Calculated properties

alpha-quartz SiO2 [P3_221] by PET-OMat-S (machine-learned potential) (remark: doubtful: the cell is unstable against strain in DFT) → incompressibility 40 GPa; vs measured: bulk modulus = 38 GPa (quartz, 300 K)
rock-salt NbN, in the unit cell of HfN by MACE-MPA-0 (machine-learned potential) → incompressibility 228 GPa; vs measured: unstrained NbN (Fm-3m): bulk modulus = 348 GPa
In6P5As [R3] by SevenNet-0 (machine-learned potential) → incompressibility 55 GPa
Sr2ZnP2 [Ibam] by PET-OMat-S (machine-learned potential) → incompressibility 48 GPa